DFT results

CsPt2Ge2 in I4/mmm was studied in DFT-PBE, where its average volume per atom equals 28.2 Å^3/atom.
ScZr₂W₆ in P3̄m1, #164 was studied in DFT-r2SCAN, where its average volume per atom equals 18.5 Å^3/atom.
Within DFT-r2SCAN, Li4Mg5O7 in P-3m1 is found to have an average volume per atom of 8.7 Å^3/atom.
Cu₈Sn₂S₉ in P1, #1 was studied in DFT-r2SCAN, where its average volume per atom equals 18.7 Å^3/atom.
CaLuPt in Cmcm, #63 was studied in r²SCAN+rVV10, where its average volume per atom equals 27.5 Å^3/atom.
Within DFT-PBE, Cs2Ba8Pt3Au7 in Amm2 is found to have an average volume per atom of 34.6 Å^3/atom.
In the lab, Rb2Sn2O3 (R-3m) shows a volume of 23.07 Å³/atom (diffraction). Within DFT-r2SCAN, Rb₂Sn₂O₃ in C2/m, #12 is found to have an average volume per atom of 23.3 Å^3/atom.
Within DFT-r2SCAN, Li₂ZnHfO₄ in P2/c, #13 is found to have an average volume per atom of 9.9 Å^3/atom.
Measurements on BaMgSi (P4/nmm) find a volume of 27.88 Å³/atom (diffraction). BaMgSi in P4/nmm, #129 was studied in r²SCAN+rVV10, where its average volume per atom equals 28.0 Å^3/atom.
Within DFT-r2SCAN, Ta₄AsSe in P4mm, #99 is found to have an average volume per atom of 18.8 Å^3/atom.
Within DFT-r2SCAN, La₃Rh₄Si₄ in I4/mmm, #139 is found to have an average volume per atom of 19.8 Å^3/atom.
BaIr₃P₂ in P6/mmm, #191 was studied in DFT-r2SCAN, where its average volume per atom equals 17.1 Å^3/atom.